{"compound": "ordered Ge₁.₅Si₁.₅N₄", "space_group": "Pm, #6", "method": "PBE", "average volume per atom [A^3/atom]": 11.6}
{"compound": "cadmium telluride", "system": "under uniaxial strain of +1.2% in the [001] direction", "observed": "unstrained CdTe (F-43m): volume 34.01 Å³/atom (diffraction)", "method": "PBE+D3(BJ)", "average volume per atom [A^3/atom]": 35.2}
{"compound": "ordered AlSe₀.₅S₀.₅", "space_group": "P-6m2, #187", "method": "PBE+D3(BJ)", "average volume per atom [A^3/atom]": 22.9}
{"compound": "yttrium borate", "space_group": "Pm-3m, #221", "method": "SCAN", "harmonic mean of the directional hole effective masses [m0]": 0.716}